Calculated properties

LiBa2Th2ONF8 (space group I-4m2) | r²SCAN+rVV10 | volume: 14.2 A^3/atom
Ni9RuCu2 (space group P-3m1) | r2SCAN meta-GGA | modulus of rigidity: 95 GPa | Young's modulus (Y): 248 GPa
InAlP2 (space group Pmn21), element: P | r²SCAN, initial state alone | mean initial-state P 2p3/2 core-level binding energy: 127.13 eV | range of initial-state P 2p3/2 binding energies across sites: 0.06 eV
IrOsSbTeS2 (space group P21), no spin | r²SCAN+rVV10 | ΔEf: -0.40 eV/atom
Ni2InAl (space group Fm-3m) | r2SCAN meta-GGA | ΔEf: -0.32 eV/atom
MgCd2ZnTe4 (magnesium cadmium zinc telluride) (space group P-4m2, no. 115) | r2SCAN meta-GGA | magnetic moment per atom: 0.00 μB/atom
CuBe3Zn2 intermetallic (space group R-3m, no. 166) | r2SCAN meta-GGA | volume: 10.4 A^3/atom
CuCdAlTe3 (copper cadmium aluminum telluride) (space group Cm, no. 8) | r2SCAN meta-GGA | electronic part of the relative permittivity at the r²SCAN level: 8.42
Li4Mo4N7 (space group R3m) | r2SCAN meta-GGA | theoretical energy band gap: 0.00 eV
NaLaTe2 (sodium lanthanum telluride) (space group R-3m, no. 166) | r²SCAN+rVV10 | theoretical minimum direct band gap: 2.46 eV
MgTl2SiP4 (space group I-42m) | r2SCAN meta-GGA | theoretical minimum direct band gap: 0.93 eV
rosiaite-type O6Sb2Sr | r²SCAN+rVV10 | incompressibility: 106 GPa
TlSr2TaO6 (thallium strontium tantalum oxide) (space group P21/c, no. 14), (112) surface plane | r2SCAN meta-GGA | E_surf: 1.06 J m-2
As2O7Sn (space group C2, no. 5) | DD-r²SCANH with spin-orbit coupling | difference between the lowest direct and fundamental band gaps (E_dir − Eg) in DD-r2SCANH: 0.00 eV
AuAs (gold arsenide) (space group P42/mmc, no. 131), (102) surface plane, slab: large | the study of adsorption in BEEF-vdW (on RPBE's structures) | BEEF-vdW ensemble spread in ΔE_ads(COOH): 0.20 eV | BEEF-vdW ensemble spread in ΔE_ads(HCOO): 0.24 eV | spread of the binding energy difference between adsorbed COOH and HCOO across the BEEF-vdW ensemble: 0.23 eV
MgGa2Se4 (magnesium gallium selenide) (space group Pnnm, no. 58) | HSE06 hybrid DFT | theoretical energy band gap: 2.30 eV [experiment: MgGa2Se4 (defect chalcopyrite-like, tetragonal, I-4): band gap 2.96 eV (powder, 300 K, UV-Vis-NIR diffuse reflectance)]